formula	symmetry	theory	result	experimental value
full-Heusler Ni2SnTi	-	vdW-DF3-opt2	lattice parameter a 6.076 angstrom	a = 6.089 Å (AlCu2Mn type, powder)
Al20LaV2	Fd-3m	revPBE+D3	lattice parameter a 14.302 angstrom	a = 14.622 Å (CeCr2Al20-type cubic, powder, 300 K, X-ray diffraction)
CuIn3K2Se6	C2/c	LDA	lattice parameter a 11.285 angstrom; b-axis lattice constant 11.288 angstrom; lattice constant c 20.880 angstrom; beta 98.07 deg	-
orthorhombic perovskite neodymium gallium oxide	-	rev-vdW-DF2	lattice parameter a 5.571 angstrom; b-axis lattice constant 7.755 angstrom; lattice constant c 5.444 angstrom	a = 5.498 Å (295 K, X-ray Bond method, on the paper's own axes)
L21 Co2MnSi	-	B3LYP	lattice parameter a 5.655 angstrom	a = 5.659 Å (single crystal, 298 K, single-crystal X-ray diffraction)
corundum-type Mg4Ta2O9	P-3c1	BLYP	lattice parameter a 5.236 angstrom; lattice constant c 14.307 angstrom	a = 5.163, c = 14.035 Å (single crystal, single-crystal X-ray diffraction)
GdN	Fm-3m	HSEsol	lattice parameter a 4.939 angstrom	a = 4.99 Å (NaCl type)
La2S3	Pnma	r²SCAN+rVV10	lattice parameter a 7.587 angstrom; b-axis lattice constant 4.150 angstrom; lattice constant c 15.844 angstrom	a = 7.66, b = 4.22, c = 15.95 Å (diffraction, on the paper's own axes)
bismuth tellurium iodide	P3m1	r²SCAN+D3	lattice parameter a 4.363 angstrom; lattice constant c 7.025 angstrom	a = 4.339 Å
chalcopyrite-type zinc tin diphosphide	-	PBE+D3	lattice parameter a 5.630 angstrom; lattice constant c 11.293 angstrom	a = 5.65, c = 11.3 Å
α-niobium(IV) oxide	I4_1/a	BLYP	lattice parameter a 13.920 angstrom; lattice constant c 6.104 angstrom	a = 13.71, c = 5.985 Å (tetragonal, superstructure cell of rutile type)
H-form phosphoric anhydride	-	SCAN	lattice parameter a 10.417 angstrom; lattice constant c 13.607 angstrom	a = 10.31, c = 13.3 Å (M-P2O5 (molecular lattice, P4O10 molecules), single crystal, X-ray diffraction)
GeIn2Li2Se6	Cc	RPBE	lattice parameter a 13.222 angstrom; b-axis lattice constant 7.798 angstrom; lattice constant c 13.132 angstrom; beta 109.42 deg	a = 12.723, b = 7.453, c = 12.67 Å (single crystal, 296 K, single-crystal diffraction, on the paper's own axes)
LaIr3	R-3m	PBE	lattice parameter a 5.409 angstrom; lattice constant c 26.702 angstrom	a = 5.32, c = 26.34 Å (rhombohedral PuNi3 type, hexagonal setting, diffraction)
Tl2Hg3Se4	C2/c	rev-vdW-DF2	lattice parameter a 12.127 angstrom; b-axis lattice constant 7.029 angstrom; lattice constant c 13.430 angstrom; beta 116.68 deg	-
Bi2CdS4	C2/m	revPBE	lattice parameter a 13.527 angstrom; b-axis lattice constant 4.071 angstrom; lattice constant c 15.503 angstrom; beta 115.87 deg	a = 13.12, b = 3.986, c = 14.623 Å (single crystal, 296.2 K, single-crystal X-ray diffraction, on the paper's own axes)
Fe3C-type Pd3Si	-	PBE	lattice parameter a 5.874 angstrom; b-axis lattice constant 7.624 angstrom; lattice constant c 5.307 angstrom	a = 5.735, b = 7.555, c = 5.26 Å (diffraction, on the paper's own axes)
AlB2-type chromium diboride	-	MS2	lattice parameter a 2.948 angstrom; lattice constant c 3.079 angstrom	a = 2.969 Å (hexagonal)
fluorite-type AuIn2	-	optB88-vdW	lattice parameter a 6.693 angstrom	a = 6.51 Å (CaF2 type)
marcasite-type ruthenium diantimonide	Pnnm	r2SCAN	lattice parameter a 5.979 angstrom; b-axis lattice constant 6.714 angstrom; lattice constant c 3.214 angstrom	a = 5.951, b = 6.674, c = 3.179 Å (X-ray diffraction, on the paper's own axes)
potassium hexaboride	Pm-3m	r2SCAN	lattice parameter a 4.214 angstrom	a = 4.232 Å
Bi3ClO4	C2/c	optB88-vdW	lattice parameter a 19.387 angstrom; b-axis lattice constant 5.720 angstrom; lattice constant c 5.729 angstrom; beta 106.98 deg	-
PrRu4P12	Im-3	r²SCAN+rVV10	lattice parameter a 8.062 angstrom	a = 8.042 Å (filled skutterudite)
matlockite-type bismuth(III) oxychloride	-	HSEsol	lattice parameter a 3.848 angstrom; lattice constant c 7.435 angstrom	a = 3.891, c = 7.369 Å (tetragonal)
MgZn2-type Os2Sc	-	HSE06	lattice parameter a 5.153 angstrom; lattice constant c 8.506 angstrom	a = 5.179, c = 8.484 Å (hexagonal Laves C14, MgZn2-type, 300 K, powder XRD)
Co4Nb2O9	P-3c1	r²SCAN0	lattice parameter a 5.154 angstrom; lattice constant c 14.013 angstrom	a = 5.169, c = 14.127 Å (powder, 295 K, X-ray diffraction)
europium	Im-3m	LAK	lattice parameter a 4.476 angstrom	-
B2 IrZr	-	SCAN	lattice parameter a 3.280 angstrom	a = 3.318 Å (diffraction)
hexagonal lanthanum tribromide	P6_3/m	r2SCAN	lattice parameter a 8.075 angstrom; lattice constant c 4.511 angstrom	a = 7.97, c = 4.51 Å (Y(OH)3 type)
A15 GeV3	Pm-3n	OFR2	lattice parameter a 4.717 angstrom	a = 4.77 Å (A15)
K2Cd(CN)4	Fd-3m	revPBE	lattice parameter a 13.356 angstrom	a = 12.87 Å (H1_1 (spinel type), diffraction)
AgTe	Pnma	r2SCAN	lattice parameter a 20.045 angstrom; b-axis lattice constant 8.989 angstrom	a = 20.1, b = 8.882, c = 4.614 Å (diffraction, on the paper's own axes)